Simulation summary

We ran GGA-PBE on Ti3SiO8 (#12) ((001) in-plane biaxial strain of +1.6%) and found that its V/N is 10.1 Å³ per atom.
We ran r2SCAN+rVV10 on β-HgS (F-43m) and found that its B_0 is 61 GPa. In the lab, HgS (cinnabar, P3121) shows a bulk modulus of 19.4 GPa (powder, compressibility data).
When wurtzite CdS (P63mc) is calculated with Stillinger-Weber (force field), the V/N is 24.8 Å³ per atom. In the lab, CdS (P63mc) shows a volume of 25.12 Å³/atom (diffraction).
We ran PET-MAD-S 1.6 (machine-learned potential) on Cs2SnBr6 (cesium hexabromostannate) (#225) (same cell size and shape as Cs2SnI6) and found that its Hill-averaged shear modulus G_H is 3.35 GPa, its Hill Young's modulus E_H is 7.28 GPa, its elastic modulus C11 is 7.78 GPa, its elastic modulus C12 is 0.49 GPa, its elastic modulus C44 is 3.18 GPa and its ν_VRH is 0.085.
When Zn5S4Se (#119) is calculated with HSE, the computed electronic band gap is 3.16 eV.
We ran r²SCAN on cubic SrZrO3 (Pm-3m) (remark: doubtful) and found that its directional harmonic mean hole mass ⟨1/m_h*⟩⁻¹ is 1.270 m_e.
When FeNiB2 (#38) (uniaxially strained by +2% along [010]) is calculated with GGA-PBEsol, the net spin moment is 0.26 μ_B/atom.
We ran GGA-PBEsol on K2BiNbO6 (Pmm2) (remark: without LO-TO splitting) and found that its highest-frequency Γ mode without LO–TO splitting is 684 cm^-1.
When Nb7Ni6B8 (#175) is calculated with GGA-PBE, the net spin moment is 0.00 μ_B/atom.
We ran GGA-PBEsol on SbSe2 (#15) and found that its density ρ is 5.613 g/cm3, its average nearest-neighbor distance is 2.698 Å, its a is 15.84 Å, its unit cell dimension b is 5.532 Å, its unit cell dimension c is 7.552 Å and its cell angle beta (conventional cell) is 90.39 °.
We ran GGA-PBE on RuFeNiAl (F-43m) and found that its enthalpy of formation is -0.31 eV/atom.
We ran PET-MAD-S 1.6 (machine-learned potential) on Zn2SSe (#156) and found that its V/N is 21.2 Å³ per atom.
When Y3Sc4N7 (#166) (R-3m ordered phase, 43% dissimilar pairs) is calculated with r²SCAN, the enthalpy of formation is -2.05 eV/atom.
When orthorhombic germanium monosulfide (#62) ((100) in-plane biaxial strain of +1.2%) is calculated with revPBE, the computed minimum direct band gap is 1.413 eV. In experiments on unstrained GeS (Pnma), the smallest direct gap is 1.6 eV (single crystal, room-temperature absorption).
When RuSi (Fm-3m) is calculated with GGA-PBE, the enthalpy of formation is 0.02 eV/atom. Measurements on RuSi (phase not stated) find a formation enthalpy of -15.9 kcal/mol (298 K).
We ran GGA-PBEsol on HfNbTi2O8 (#47) ((001) in-plane biaxial strain of -1%) and found that its V/N is 11.0 Å³ per atom.